Si₇C in P4̄m2, #115, (110)-plane biaxial strain: -2.4% / r2SCAN / lattice parameter along the a axis 3.638 Å / unit-cell edge length c 10.18 Å / ρ_calc 2.575 g/cc / mean nearest-neighbor separation 2.194 Å / minimum first-shell coordination distance d_min of Si 2.053 Å / maximum distance from Si to its first-shell neighbors 2.285 Å
InGa₃P₃As in R3m, #160, (0001)-plane biaxial strain: -1.5% / HSE06 / lattice parameter along the a axis 3.910 Å / unit-cell edge length c 39.48 Å / ρ_calc 4.687 g/cc / mean nearest-neighbor separation 2.401 Å / minimum first-shell coordination distance d_min of Ga 2.369 Å / maximum distance from Ga to its first-shell neighbors 2.438 Å
anti-rutile Ti₂N, uniaxial strain ε = -1.5% along [110] / r2SCAN / lattice parameter along the a axis 4.905 Å / unit-cell edge length c 3.032 Å / ρ_calc 4.996 g/cc / mean nearest-neighbor separation 2.056 Å / minimum first-shell coordination distance d_min of Ti 2.042 Å / maximum distance from Ti to its first-shell neighbors 2.081 Å [measured: unstrained Ti2N (P42/mnm): density 4.91 g/cm³ (X-ray density); unstrained Ti2N (rutile, P42/mnm): a = 4.945, c = 3.034 Å]
LiAgPb2I6 in R3 / r2SCAN / lattice parameter along the a axis 7.867 Å / unit-cell edge length c 21.40 Å / ρ_calc 5.606 g/cc / mean nearest-neighbor separation 3.048 Å / minimum first-shell coordination distance d_min of I 2.979 Å / maximum distance from I to its first-shell neighbors 3.267 Å
PdNi₂Al in P4/mmm, #123 / r2SCAN / lattice parameter along the a axis 3.621 Å / unit-cell edge length c 3.723 Å / ρ_calc 8.530 g/cc / mean nearest-neighbor separation 2.561 Å
AlTe in R3̄m, #166 / r2SCAN+D3(BJ) / lattice parameter along the a axis 4.091 Å / unit-cell edge length c 25.93 Å / ρ_calc 4.097 g/cc / mean nearest-neighbor separation 2.607 Å / minimum first-shell coordination distance d_min of Al 2.541 Å / maximum distance from Al to its first-shell neighbors 2.674 Å
Pb5SnS2Te4 in Pm, -3.6% biaxial strain in the (100) plane / r2SCAN / lattice parameter along the a axis 8.108 Å / unit-cell edge length b 4.317 Å / unit-cell edge length c 10.73 Å / ρ_calc 7.646 g/cc / mean nearest-neighbor separation 2.965 Å / minimum first-shell coordination distance d_min of Pb 2.871 Å
YOBr in P4/nmm, #129 / PBEsol / lattice parameter along the a axis 3.804 Å / unit-cell edge length c 8.426 Å / ρ_calc 5.033 g/cc / mean nearest-neighbor separation 2.522 Å / average bond length from Y to its 4 closest atoms 2.210 Å [measured: a = 3.845, c = 8.255 Å (tetragonal, PbFCl type, single crystal)]
NaSrSeCl in R3m, #160 / r2SCAN / lattice parameter along the a axis 4.379 Å / unit-cell edge length c 20.27 Å / ρ_calc 3.329 g/cc / mean nearest-neighbor separation 2.980 Å
SrMg2InSn in I4mm / r2SCAN / lattice parameter along the a axis 4.708 Å / unit-cell edge length c 12.60 Å / ρ_calc 4.395 g/cc / mean nearest-neighbor separation 3.023 Å / minimum first-shell coordination distance d_min of Mg 2.918 Å / maximum distance from Mg to its first-shell neighbors 2.927 Å
Mg₃VO₄ in P2/c, #13, (100)-plane biaxial strain: -1.2% / HSE06 / lattice parameter along the a axis 5.215 Å / unit-cell edge length b 5.913 Å / unit-cell edge length c 5.090 Å / ρ_calc 4.204 g/cc / mean nearest-neighbor separation 2.076 Å / minimum first-shell coordination distance d_min of Mg 2.056 Å
PtCoO₂ delafossite / r2SCAN / lattice parameter along the a axis 2.824 Å / unit-cell edge length c 17.84 Å / ρ_calc 11.56 g/cc / mean nearest-neighbor separation 1.924 Å [measured: a = 2.823, c = 17.808 Å (delafossite, hexagonal setting, powder XRD)]